Simulation summary

BaCuSeO$_6$ (P312, #149) by revTPSS => calculated band gap E$_g$ 0.00 eV
MnFe14Al (Cmmm) by optPBE-vdW => total magnetic moment per atom 1.84 μB per atom
Sc$_5$AgSe$_8$ (I$\bar{4}$, #82) by PET-MAD-S 1.6 (machine-learned potential) => formation energy -1.71 eV atom⁻¹
tin(II) chloride (SnCl$_2$) (P$\bar{3}$m1, #164) by rev-vdW-DF2 => calculated band gap E$_g$ 1.98 eV; vs experimental value: SnCl2 (Pnma): band gap 3.9 eV
rhombohedral graphite (carbon) (R$\bar{3}$m, #166), +0.75% axial strain in the [11$\bar{2}$0] direction by r2SCAN+rVV10 => unit-cell parameter c 10.03 Å, density ρ 2.267 g cm⁻³, ⟨d$_{NN}$⟩ 1.419 Å, minimum first-shell coordination distance d$_{min}$ of C 1.419 Å, first-shell C bond distance (max.) 1.425 Å, mean transverse strain ε$_{trans}$ -0.025 %; vs experimental value: unstrained C (graphite, rhombohedral, R-3m): a = 2.456, c = 10.044 Å (hexagonal axes); unstrained C (phase not stated): density 3.5 g/cm³ (293 K, higher of two allotrope values)
RbCrI$_3$ (C2/m, #12), opposite spins on successive (001) layers by r²SCAN => total magnetic moment per atom 0.00 μB per atom
C3H3BrN2S3 (P21/m) by rVV10 => average electron effective mass 3.65 m_0
TaIr (Pmma, #51) by r²SCAN => density of states within about 0.4 eV of the Fermi energy 0.726 states/eV per atom
NiRhAl$_2$ (Fm$\bar{3}$m, #225) by PET-OMat-S (machine-learned potential) => cell volume per atom 12.9 Å³/atom
LaFe$_3$Ge$_2$ (P6$_3$/mmc, #194), ferromagnetic by vdW-DF2 => formation energy -0.28 eV atom⁻¹
MgBAsO$_5$ (P3$_1$21, #152) by MACE-MPA-0 (machine-learned potential) (remark: without LO-TO splitting) => highest optical phonon frequency at Γ 1177 cm-1
Ag$_3$Sn (Fm$\bar{3}$m, #225) by r2SCAN-L => density of states within about 0.2 eV of the Fermi energy 0.230 states/eV per atom, ⟨v$_F$⟩ 11.38 10⁵ m/s
Ti$_2$Ni (I4/mcm, #140) by HSE12 => density of states within about 0.2 eV of the Fermi energy 0.457 states/eV per atom, elastic modulus C$_{11}$ 159.4 GPa, elastic modulus C$_{12}$ 238.3 GPa, elastic modulus C$_{13}$ 87.43 GPa, elastic modulus C$_{33}$ 214.5 GPa, elastic modulus C$_{44}$ 24.00 GPa
CsPbI3 (Cmcm) by HSE06 => calculated minimum direct energy gap 3.140 eV
TaMoFe$_4$ (P$\bar{3}$m1, #164) by EAM (force field) (remark: without LO-TO splitting) => highest optical phonon frequency at Γ 427 cm-1
VFe$_2$Ni$_3$ (P4/mmm, #123) by PBEsol+DMFT => maximum dynamically screened moment of a d shell in the paramagnetic state 2.078 μ_B, largest unscreened (instantaneous) d-shell local moment 2.505 μ_B
Pt$_2$Cu$_2$Al (R$\bar{3}$m, #166) by r²SCAN => unit-cell edge length a 2.728 Å, unit-cell parameter c 32.10 Å, density ρ 13.11 g cm⁻³, ⟨d$_{NN}$⟩ 2.591 Å
Pb$_2$NiF$_6$ (P$\bar{3}$m1, #164) by PBEsol+U => lowest optical-branch frequency at the BZ center (negative for an imaginary mode) -146.2 cm-1
FePS (P2$_1$/c, #14) by PBEsol => bulk modulus B$_0$ 185 GPa
FeRhPd$_2$ (P4/mmm, #123), same cell size and shape as FeRhNi$_2$ by PBEsol => longitudinal sound velocity v$_l$ (polycrystalline) 7.230 km/s, v$_t$ (polycrystal) 3.558 km/s, Debye temperature from elastic wave velocities 526.2 K
TiIrCuAl5 (P3m1), +3% biaxial strain in the (0001) plane, other dimensions held by LDA => density of states within about 0.2 eV of the Fermi energy 0.499 states/eV per atom
C$_{14}$H$_{10}$ (P2$_1$, #4), under an applied pressure of 1 GPa by HSE06+D3 => unit-cell edge length a 8.242 Å, b-axis lattice constant 5.786 Å, unit-cell parameter c 9.125 Å, density ρ 1.370 g cm⁻³, ⟨d$_{NN}$⟩ 1.135 Å, minimum first-shell coordination distance d$_{min}$ of H 1.079 Å; vs experimental value: C14H10 (P21): a = 8.472, b = 6.166, c = 9.467 Å (on the paper's own axes)
Hf$_2$Ni$_6$B (Fm$\bar{3}$m, #225) by PET-OMat-S (machine-learned potential) => cell volume per atom 12.3 Å³/atom
MoO5P (C2/c, monoclinic), at 4 GPa by N12 => cell volume per atom 11.6 Å³/atom; vs experimental value: MoO5P (Cc) at ambient pressure: volume 12.23 Å³/atom (300 K, diffraction)